DFT results

## trigonal AlGa₂N₃ in P3m1, at 12 GPa
RPBE results
theoretical smallest direct gap: 2.888 eV
experiment: AlGa2N3 (alloy, P63mc): band gap 4.09 eV (film, photoluminescence peak)

## HoNi2Sb2 in P4/nmm
DFT (PBE) results
formation energy: -0.5 eV per atom